Calculations on Ti3W3Al2C4 in P-3m1, #164 (-2.25% biaxial strain in the (10-10) plane, other dimensions held) with PBE yield an average distance from each atom to its closest neighbor of 2.200 Å, a smallest first-neighbour distance of aluminum of 2.734 Å and a longest center-to-vertex distance in the Al coordination polyhedron of 3.010 Å.

With PET-MAD-S 1.6 (machine-learned potential), we obtain for Pb9Si7 in Cm, #8 a volume of 31.4 Å3/atom.

Calculations on a free-standing 2D crystal of ordered Bi2Se0.5Te2.5 (+1% uniaxial strain along a shortest lattice vector) with PBE yield a transverse in-plane strain ε_trans of -0.260 %.

Calculations on GeSiO4 in P21 (+3% biaxial strain in the (001) plane) with LDA (remark: doubtful) yield a hole effective mass (harmonic mean over directions) of 2.721 mₑ and a strain energy Es of 2.332 meV per atom.

Calculations on ordered SrZr0.5Ti0.5O3 in I4/m, #87 (+1% uniaxial strain along [001]) with PBEsol yield a static k value of 80.5.

With r²SCAN+D3(BJ), we obtain for beta-mercury(I) molybdate (+2.4% uniaxial strain along [001]) an a of 5.105 Å, a unit-cell edge length b of 8.918 Å, a c-axis lattice parameter of 11.10 Å, a theoretical density of 7.522 g/cm3, an average distance from each atom to its closest neighbor of 1.891 Å and a smallest first-neighbour distance of mercury of 2.174 Å. Measurements on Hg2MoO4 (P21/c) find a = 5.113, b = 9.018, c = 10.86 Å (diffraction, on the paper's own axes).

With r2SCAN, we obtain for ZnGe2HfO5 in P3m1, #156 a theoretical band gap of 0.27 eV.

With rev-vdW-DF2, we obtain for Sc2Ge2Te5 in P-3m1 (-2.4% biaxial strain in the (0001) plane) a strain energy Es of 9.203 meV per atom and an avg. in-plane stress (+ = tension) of -2.178 GPa.

Calculations on ScPb2BiO6 in Amm2, #38 with PBEsol yield a volume of 14.6 Å3/atom.

Calculations on fcc elemental ruthenium with r2SCAN yield a bulk modulus B of 334 GPa. Measurements on Ru (P63/mmc) find a bulk modulus of 327.1 GPa.

Calculations on TiPtS4 in C2/m, #12 (on the lattice of ZrPtS4) with HSE06 yield a theoretical band gap of 1.15 eV.

Calculations on a free-standing 2D crystal of ordered Hf0.5Zr0.5SeTe with PBE yield a workfunction of 4.98 eV.

Calculations on Nb5N6 in P6_3/mcm, #193 with r2SCAN yield an a of 5.209 Å, a c-axis lattice parameter of 10.41 Å, a theoretical density of 7.450 g/cm3 and an average distance from each atom to its closest neighbor of 2.149 Å. In the lab, it shows a = 5.193, c = 10.38 Å (diffraction).

Calculations on Sn2PbSi2 in R3m with PW91 yield a volume of 31.3 Å3/atom.

With PBEsol, we obtain for Ta6CN2 in C2/m, #12 (+2.4% biaxial strain in the (001) plane) a volume of 13.6 Å3/atom.

Calculations on boron nitride (BN) in F-43m, #216 with PBEsol yield a bulk modulus B of 388 GPa. When BN (F-43m) is measured, the bulk modulus is 369 GPa (cubic).

Calculations on CdZn3S3Se in R3m (-0.5% uniaxial strain along [0001]) with PBEsol yield a strain energy Es of 0.198 meV per atom and a uniaxial normal stress (compression negative) of -0.480 GPa.

Calculations on aluminium nitride (AlN) in Fm-3m, #225 with PBEsol yield a shear modulus (VRH average) of 228.1 GPa, an aggregate Young's modulus Y (VRH) of 530.9 GPa, an energy relative to zinc blende of 80.26 meV per atom, a ν (Hill average) of 0.164 and a longitudinal sound speed in the polycrystalline material of 11.74 km s⁻¹. When AlN (P63mc) is measured, the shear modulus is 130 GPa (polycrystal, ultrasonic), the Young's modulus is 345 GPa (bulk value), the Poisson's ratio is 0.24 (ceramic, 298 K, hot-pressed) and the longitudinal speed of sound is 10.4 km/s.

Calculations on K2CdSe2O6 in R-3m, #166 with PBEsol yield a volume of 16.2 Å3/atom. Measurements on it find a volume of 16.14 Å³/atom (298 K, diffraction).

Calculations on CdZnTe2 in P-4m2 (-2.4% biaxial strain in the (110) plane) with PBE yield a hole effective mass (harmonic mean over directions) of 0.174 mₑ, a strain energy Es of 5.450 meV per atom and an avg. in-plane stress (+ = tension) of -1.152 GPa.

With PBE, we obtain for Ru2CoAl3 in P-3m1, #164 a volume of 13.0 Å3/atom.

With LDA, we obtain for Hg2GeSe4 in Fmm2 a relative energy E_rel (reference: I-4 ordering) of 25.58 meV per atom.

Calculations on PbTaSbO6 in F-43m with SevenNet-0+D3(BJ) (machine-learned potential) yield a bulk modulus B of 187 GPa.

With HSE06@PBE, we obtain for ordered Mg0.5Cd0.25Zn0.25S in P4mm, #99 a theoretical band gap of 1.55 eV.